Computed values

According to r2SCAN, PbGe2O6 (P-31m) has an electronic permittivity of 5.59, a lowest optical vibration at Γ of 141 cm⁻¹ and a highest vibration at Γ, with the longitudinal shift of 703 cm⁻¹.
According to r2SCAN, Ga2ZnS4 (P-42m) has an electronic permittivity of 5.55, a lowest optical vibration at Γ of 99 cm⁻¹ and a highest vibration at Γ, with the longitudinal shift of 392 cm⁻¹.
According to HSE06, on the structure from r2SCAN, IrLi4O4 (I4/m) has an electronic permittivity of 3.72.
At the r2SCAN level, Ge2SeS (Pmc21) shows an electronic permittivity of 11.83.
At the r2SCAN level, beta-cristobalite AlPO4 (F-43m) shows an electronic permittivity of 1.95, a lowest optical vibration at Γ of -85 cm⁻¹ and a highest vibration at Γ, with the longitudinal shift of 1289 cm⁻¹. In experiments on AlPO4 (P3221), the electronic permittivity is 2.35 (along c, optical value quoted from Weber's handbook).